DFT results

HSE06 hybrid DFT predicts that InBiTa2O8 (space group P-1) (+1.6% biaxial strain in the (001) plane) has a largest Bi–ligand distance in the first coordination shell of 3.017 Å and a strain perpendicular to the (001) plane of -1.281 %.
PBEsol+U predicts that magnesium zinc oxide (MgZn₂O₃) (space group I4̄m2) ((001) in-plane biaxial strain of -1%) has a V/N of 11.3 A^3/atom.
HSE06 hybrid DFT gives strontium platinum germanide (SrPtGe₃) (space group I4mm) (+3.6% axial strain in the [001] direction) a V/N of 20.8 A^3/atom.
PET-MAD-S 1.6 (machine-learned potential) predicts that CuAl2-type Ta₂Ni ((001) in-plane biaxial strain of -3%) has a lowest optical phonon frequency at Γ (imaginary shown as negative) of 92.52 cm-1.
DFT (PBEsol) gives vanadium(IV) oxide(R) (pressurized to 2.5 GPa) a lowest optical phonon frequency at Γ (imaginary shown as negative) of -237.3 cm-1.
r2SCAN meta-GGA gives scheelite-type lutetium vanadate (space group I4₁/a) ((110) in-plane biaxial strain of -0.5%) a V/N of 11.3 A^3/atom. As measured, unstrained LuVO4 (I41/amd) has a volume of 12.80 Å³/atom (298 K, diffraction).
DFT (PBEsol) predicts that yttrium scandium gold germanide (YScAu₂Ge₂) (space group P3m1) has a V/N of 19.2 A^3/atom.
evGW@r²SCAN predicts that Ba2HgO2Cl2 (space group C2/m) (on the lattice of Sr2HgO2Cl2) has a calculated minimum direct energy gap of 6.493 eV.
PBEsol0 gives RbNiAsF₆ (space group P3) a V/N of 16.8 A^3/atom.
r2SCAN meta-GGA gives nickel rhodium fluoride (NiRhF₆) (space group R3̄) ((0001) in-plane biaxial strain of -1.2%) a lowest optical phonon frequency at Γ (imaginary shown as negative) of 151.9 cm-1.
r2SCAN meta-GGA predicts that Lu₄SnC₂Sb (space group P6̄m2) has a lowest optical phonon frequency at Γ (imaginary shown as negative) of 41.75 cm-1.
HSE06 hybrid DFT gives ZrAl3-type Pd₃In (+2% (100) biaxial strain, out-of-plane dimension fixed) (remark: without LO-TO splitting) a highest-frequency Γ mode without LO–TO splitting of 180 cm-1.
HSE06 hybrid DFT predicts that the Zr-Cu-In compound ZrCuIn (space group P6₃mc) has a V/N of 19.1 A^3/atom.
optB88-vdW gives Lu₃InC₂F₄ (space group Cm) (remark: doubtful) an orientationally averaged effective hole mass (harmonic average) of 0.680 mₑ.
HSE06 hybrid DFT predicts that KRb₃H₄Po₄ (space group Imm2) has a heat of formation of -0.56 eV/atom.
DFT (PBEsol) gives the Ta-Ni compound TaNi₅ (space group Cmmm) a density of 11.52 g/cm³, a mean distance to the closest neighbouring atom of 2.487 Å, an a-axis lattice constant of 3.589 Å, a cell parameter along the b axis of 10.58 Å, a unit cell dimension c of 3.602 Å and an average nearest-neighbor distance at the 12-coordinate Ta site of 2.538 Å.